{"formula": "SrZnSeO₅", "sg": "C2/c", "case": "at the lattice parameters of SrZnTeO₅", "xc": "HSE06", "remark": "without LO-TO splitting", "top zone-centre optical mode [cm^-1]": 684}
{"formula": "Sn3Ge2Si3", "sg": "P3m1", "case": "at 0.5 GPa", "xc": "GFN1-xTB (tight binding)", "remark": "without LO-TO splitting", "top zone-centre optical mode [cm^-1]": 370}
{"formula": "magnesium boron nitride (Mg₃BN₃)", "sg": "P6₃/m", "case": "P = 9 GPa", "xc": "r2SCAN", "remark": "without LO-TO splitting", "top zone-centre optical mode [cm^-1]": 1051}
{"formula": "ScSbO₄", "sg": "Cmmm", "case": "-0.8% uniaxial deformation along [010]", "xc": "r2SCAN", "remark": "without LO-TO splitting", "top zone-centre optical mode [cm^-1]": 782}
{"formula": "IrAuIn₂", "sg": "Pmmm", "xc": "PBEsol", "remark": "without LO-TO splitting", "top zone-centre optical mode [cm^-1]": 164}
{"formula": "NbRhNi₂", "sg": "P4/mmm", "xc": "r2SCAN", "remark": "without LO-TO splitting", "top zone-centre optical mode [cm^-1]": 246}
{"formula": "dreyerite (bismuth vanadate)", "xc": "HSE06", "remark": "without LO-TO splitting", "top zone-centre optical mode [cm^-1]": 904, "expt.": "highest zone-centre phonon = 858 cm⁻¹ (Raman)"}
{"formula": "D03 Fe₃Ga", "sg": "Fm-3m", "xc": "SevenNet-l3i5 (machine-learned potential)", "remark": "without LO-TO splitting", "top zone-centre optical mode [cm^-1]": 238}
{"formula": "scheelite yttrium niobate", "case": "-0.75% uniaxial deformation along [001]", "xc": "r2SCAN", "remark": "without LO-TO splitting", "top zone-centre optical mode [cm^-1]": 800, "expt.": "unstrained YNbO4 (M fergusonite (monoclinic), C2/c): highest zone-centre phonon = 832 cm⁻¹ (Raman-active modes only, Raman spectroscopy)"}
{"formula": "LuZn2In", "sg": "Fm-3m", "xc": "LDA", "remark": "without LO-TO splitting", "top zone-centre optical mode [cm^-1]": 159}
{"formula": "gallium tantalate (GaTaO₄)", "sg": "Cmmm", "xc": "PBEsol", "remark": "without LO-TO splitting", "top zone-centre optical mode [cm^-1]": 819}
{"formula": "CuAgGe₂N₂O₂", "sg": "Pm", "xc": "r2SCAN", "remark": "without LO-TO splitting", "top zone-centre optical mode [cm^-1]": 901}
{"formula": "MgLu₂HfO₆", "sg": "R-3", "xc": "r2SCAN", "remark": "without LO-TO splitting", "top zone-centre optical mode [cm^-1]": 693}
{"formula": "In₂Ga₂AlAs₅", "sg": "R3m", "xc": "PET-MAD-S 1.6 (machine-learned potential)", "remark": "without LO-TO splitting", "top zone-centre optical mode [cm^-1]": 367}
{"formula": "Al₂Se₅", "sg": "I4/m", "case": "+2% axial strain along [100] at fixed cross-section", "xc": "r2SCAN", "remark": "without LO-TO splitting", "top zone-centre optical mode [cm^-1]": 415}
{"formula": "CaH2CdO2Cl2", "sg": "P3m1", "xc": "PBEsol", "remark": "without LO-TO splitting", "top zone-centre optical mode [cm^-1]": 3598}